Q: What does r2SCAN0 give for a neutral Mg interstitial in trigonal MgCdS2 [P3m1] (32-atom cell)?
A: The calculated energy of the lowest unoccupied state relative to the highest occupied state is 2.097 eV.

Q: What does HSE06+D3(BJ) give for a freestanding sheet of monoclinic Au2SbF8 [C2/m] (1 layer)?
A: The calculated band gap is 0.00 eV.

Q: What does LDA give for a slab cut parallel to the (10-10) plane of VIrGa (about 12 Å thick (on the ordered crystal's own axes), with In for the outermost Ga)?
A: The work function is 4.74 eV.

Q: What does HSE06 give for substitutional Pt on the Zn site in stannite copper zinc tin sulfide (1 in 4) (remark: doubtful: a missing or small moment may come from starting with too little spin, or none)?
A: The calculated maximum bandgap in the neighbourhood of the Fermi energy is 0.365 eV, the calculated energy of the lowest unoccupied state relative to the highest occupied state is 0.000 eV, the total magnetization of the cell is 0.000 μB and the maximum local spin moment is 0.000 μB.

Q: What does PBEsol give for substitutional Sc on the Sr site (7-fold site) in rhombohedral Sr4HgPb2 [R-3m] (1 in 16) (remark: doubtful: the moment doesn't fit the electron count, so bands are partly filled on this k-mesh)?
A: The calculated energy of the lowest unoccupied state relative to the highest occupied state is 0.000 eV.

Q: What does r2SCAN give for orthorhombic Cu3SbSe4 [Pmm2]?
A: The cell volume per atom is 22.9 Å³/atom.
Measurements on Cu3SbSe4 (I-42m) find a volume of 22.59 Å³/atom (diffraction).

Q: What does PBEsol give for a neutral Pt vacancy defect (next to 10 Ag and 2 Pt) in monoclinic Pt2Ag3 [P2/m] (40-atom cell, Ag-rich)?
A: The defect formation enthalpy ΔH_f is 1.04 eV.

Task: estimate the r2SCAN+SOC result for hexagonal LaRh2(10-10) surface [P6_3/mmc] (13.9 Å film).
Answer: work function 2.68 eV

Q: What does r2SCAN give for clinopyroxene CaFeGe2O6?
A: The enthalpy of formation is -2.10 eV/atom.

Task: estimate the PBEsol result for monoclinic MgLa2Y [C2/m] (remark: doubtful: it relaxed to a cell whose proportions differ from the given one's by over 8%).
Answer: elastic constant C33 43.71 GPa, elastic constant C44 35.68 GPa, Poisson's ratio (Voigt–Reuss–Hill average) 0.244, polycrystalline P-wave velocity 3.440 km s⁻¹, speed of sound (shear waves, polycrystal) 2.002 km s⁻¹ and Debye temperature from elastic constants 210.9 K

Task: estimate the rVV10 result for rhombohedral Ge2BiGaTe5 [R3m].
Answer: B_0 31 GPa

Q: What does LDA give for substitutional Zn on the Cd site (site 3 of 4) in monoclinic Cd4Hg3Te7 [C2] (1 in 8) (remark: doubtful: it includes the strain energy of another functional's geometry)?
A: The energy of substitution is -0.05 eV.

Task: estimate the LDA result for tetragonal Hg2SSe(1 1 0) surface [I-42d] (12.7 Å film).
Answer: calculated min. direct gap 0.345 eV

Task: estimate the r2SCAN result for monoclinic HfNb3C2N2 [Cm].
Answer: minimum nearest-neighbour distance 2.197 Å

Task: estimate the SevenNet-0 (machine-learned potential) result for Rh substituting for W in hexagonal WSi2 [P6222] (1 in 9).
Answer: energy of substitution -0.31 eV

Q: What does r2SCAN+SOC give for a neutral Pd interstitial in tetragonal TiPd5Si [P4/mmm] (28-atom cell, from the pure elements) (remark: doubtful: it includes the strain energy of another functional's geometry)?
A: The defect formation enthalpy ΔH_f is 1.39 eV.

Task: estimate the HSE06 result for a neutral Sn vacancy in Hf3SnN2 [P63/mmc] (36-atom cell, from the pure elements) (remark: doubtful: it includes the strain energy of another functional's geometry).
Answer: defect formation enthalpy ΔH_f 2.07 eV

Task: estimate the PBEsol result for the (110) surface of VMnAl2 [F-43m] (4.1 Å film).
Answer: surface energy σ 2.15 J/m^2

Task: estimate the SevenNet-l3i5 (machine-learned potential) result for monoclinic SnGe3SSe3 [Pm].
Answer: enthalpy of formation -0.28 eV/atom

Task: estimate the PBEsol result for CdInGaSe2Te2 [C2].
Answer: cell volume per atom 30.1 Å³/atom

Q: What does r2SCAN give for Cr substituting for Al in Ta2AlC MAX phase [P63/mmc] (1 in 8)?
A: The a is 3.075 Å.

Task: estimate the HSE06 result for substitutional Se on the S site in tetragonal Cd5STe4 [I-4m2] (1 in 5).
Answer: calculated maximum bandgap in the neighbourhood of the Fermi energy 1.416 eV and calculated energy of the lowest unoccupied state relative to the highest occupied state 1.416 eV

Task: estimate the SevenNet-l3i5 (machine-learned potential) result for trigonal IrCo4Ag3 [P3m1] (remark: without LO-TO splitting).
Answer: maximum zone-center phonon frequency (no LO-TO splitting) 304 cm-1

Task: estimate the r2SCAN result for monoclinic Ti8N3O2(1 1 0) surface [C2/m] (5.0 Å film).
Answer: density of states within about 0.2 eV of the Fermi energy 0.731 states/eV per atom

Q: What does HSE06 give for a (001) film of BiF2Cl (about 14 Å thick (on the ordered crystal's own axes), with H for the outermost F)?
A: The EA is 3.55 eV.

Task: estimate the r2SCAN result for corundum-type indium sesquioxide [R-3c].
Answer: enthalpy of formation -1.86 eV/atom
Measurements on it find a formation enthalpy of -925.92 kJ/mol (α, 298 K).

Task: estimate the PET-OMat-S (machine-learned potential) result for Hf2NbVN4 [Cm].
Answer: B_0 233 GPa

Task: estimate the r2SCAN result for Ga substituting for Si (site 4 of 6) in Si2CGe [Cm] (8.33% Ga).
Answer: density of states within about 0.4 eV of the Fermi energy 0.106 states/eV per atom

Q: What does r2SCAN give for substitutional Mg on the Ni site in B2 nickel monoaluminide (1 in 16)?
A: The density of states within about 0.4 eV of the Fermi energy is 0.401 states/eV per atom.

Task: estimate the r2SCAN result for Se substituting for O (5-fold site) in YVO3 [Pnma] (1 in 24).
Answer: a 5.717 Å, cell parameter along the b axis 7.648 Å, c 5.338 Å, mean dopant-site bond length (CN = 2) 2.334 Å and change in cell volume per atom 3.946 %

Q: What does PBEsol give for orthorhombic BeZnSe2 [Pmc2_1]?
A: The G_H is 37.81 GPa, the E_VRH is 96.46 GPa, the Poisson's ratio (Voigt–Reuss–Hill average) is 0.276, the polycrystalline P-wave velocity is 4.971 km s⁻¹, the speed of sound (shear waves, polycrystal) is 2.767 km s⁻¹ and the Debye temperature from elastic constants is 340.7 K.

Q: What does HSE06 give for the (110) surface of HfZrCSi [P4/mmm] (12.5 Å film)?
A: The calculated band gap is 0.00 eV.